| compound | space group | system | experiment | method | result |
|---|---|---|---|---|---|
| zinc-blende HgSe | F-43m | biaxially strained by -1% in the (110) plane | - | BEEF-vdW | wavenumber of the lowest-lying optical phonon at the Brillouin zone centre (negative if imaginary) 106.8 1/cm |
| CdSe | P3<sub>1</sub>21 | - | CdSe (P63mc): volume = 28.05 Å³/atom (diffraction) | PET-MAD-S 1.6 (machine-learned potential) | mean atomic volume 25 Å³/atom |
| TiV<sub>2</sub>C<sub>2</sub> | R-3m | - | - | optB86b-vdW | ΔH<sub>f</sub> -0.7 eV atom⁻¹ |
| PbFCl-type LaSeF | P4/nmm | - | band gap = 2.2 eV | RS-DDH | theoretical direct gap E<sub>g</sub>,dir 2.249 eV |